Simulation summary

crystal, symmetry, system, method, remark, result, experimental value
Mn-Pd compound MnPd2, Immm, -, MACE-MPA-0 (machine-learned potential), not the ground state, K_0 138 GPa, -
scandium indium gallium carbide (Sc4InGaC2), P-6m2, -, r2SCAN+SOC, -, mean density of states in a window of roughly ±0.2 eV centred on E_F 0.453 states/eV per atom, -
ordered Sn0.75Ge0.25Se, Cm, at 1.5 GPa, GGA-PBEsol, doubtful, average high-frequency dielectric constant 13.83; direction-averaged n(0) 3.719, -
platinum titanium niobium sulfide (PtTiNb2S8), P3m1, -1.2% equibiaxial strain in (0001), r2SCAN+D3(BJ), without LO-TO splitting, highest Γ-point phonon frequency 411 cm-1, -
ZrMgSi, P-6m2, -, LDA, -, mean density of states in a window of roughly ±0.2 eV centred on E_F 0.376 states/eV per atom; Fermi-surface average of v_F 5.526 10⁵ m/s, -
CaCd5As4, P-3m1, on the lattice of CaMg5As4, HSE, doubtful, calculated lowest direct band-gap energy E_dir 0.621 eV, -
ordered Sr0.5Ca0.5Cd, Fm-3m, -, r2SCAN+SOC, -, formation enthalpy -0.3 eV/atom, -
CdBe3S3Se, Pmm2, -1.5% uniaxial strain along [100], HSE, -, lowest optical phonon frequency at Γ (imaginary shown as negative) 69.91 cm-1, -
FePb3SeTe3, R3m, -, SevenNet-l3i5 (machine-learned potential), not the ground state, C44 36.30 GPa; polycrystalline Poisson's ratio ν (Hill average) 0.243; longitudinal sound velocity v_l (polycrystalline) 2.914 km/s; v_t (polycrystal) 1.698 km/s; Debye characteristic temperature from elastic data 179.4 K, -
ZrAs2O6F2, P-3m1, -, r2SCAN+D3(BJ), -, average electron effective mass 0.66 m_e, -
Mg4Zn2S4TeSe, Cm, -, PET-OMAD-S+D3(BJ) (machine-learned potential), -, formation enthalpy -1.1 eV/atom, -
ThSi2-type yttrium disilicide, I41/amd, +1% equibiaxial strain in (001), r²SCAN, -, volume 19 A^3/atom, unstrained YSi2 (P6/mmm): volume 17.53 Å³/atom (diffraction)
LiBeAs, P63/mmc, -, GGA-PBEsol, -, lowest optical phonon frequency at Γ (imaginary shown as negative) 77.58 cm-1; average high-frequency dielectric constant 11.78; average κ_L at room temperature 4.684 W/(m K); κ_ph(300 K) perpendicular to the c axis 6.250 W/(m K); average lattice thermal conductivity of the isotopically pure crystal at room temperature 4.696 W/(m K); direction-averaged n(0) 3.432, -
SiGe3Cl8, Pm, -, HSE06+D3, -, volume 31 A^3/atom, -
marcasite-type iron diselenide, Pnnm, +2% equibiaxial strain in (010), PET-OMAD-S (machine-learned potential), -, elastic strain energy 11.52 meV/atom; mean biaxial stress (tension positive) 5.636 GPa, -
Y-Pd-Ag compound Y2PdAg, P4/mmm, +2% equibiaxial strain in (110), HSE, -, mean density of states in a window of roughly ±0.2 eV centred on E_F 0.575 states/eV per atom; mean biaxial stress (tension positive) 2.282 GPa, -